First-principles data

Crystal; Symmetry; Case; experiment; Functional; Remark; Result
Al4P3As; Amm2; -; -; GFN1-xTB (tight binding); without LO-TO splitting; maximum zone-center phonon frequency (no LO-TO splitting) 384 cm^-1
GeC; R-3m; at 4.5 GPa; -; PBE+D3(BJ); doubtful; "lattice parameter a 3.212 Å; cell parameter along the c axis 18.55 Å; mean nearest-neighbour (NN) spacing 1.855 Å; shortest Ge–X distance (X in the first shell) 1.855 Å; maximum first-shell bond length around germanium 1.855 Å"
orthorhombic ordered Sn0.25Ge0.25Si0.5O2; Imm2, no. 44; -; -; GGA-PBEsol; -; "lattice parameter a 6.163 Å; b lattice parameter 6.315 Å; cell parameter along the c axis 5.758 Å; crystal density 5.565 g/cm³; mean nearest-neighbour (NN) spacing 1.807 Å; shortest O–X distance (X in the first shell) 1.755 Å"
NbO2; I41/amd; -; -; GGA-PBE; -; mean density of states in a window of roughly ±0.2 eV centred on EF 0.259 states/eV per atom
rutile GeO2; -; at 12 GPa; GeO2 (P42/mnm) at ambient pressure: volume 9.20 Å³/atom (diffraction); LDA; -; volume 8.8 Å^3/atom
Cs2CaH2Cl2; P4/mmm; -; -; LDA; -; hole eff. mass (directional harmonic avg.) 3.162 m₀
RuPdAl2; P4/mmm; -; -; LDA; -; frequency of the lowest Γ-point optical mode (negative values denote imaginary frequencies) 124.0 cm^-1
trigonal indium gallium yttrium nitride In2Ga3YN6; P3m1, no. 156; -1.5% biaxial strain in the (0001) plane; -; GGA-PBEsol; -; out-of-plane strain ε⊥ for the (0001) orientation 1.008 %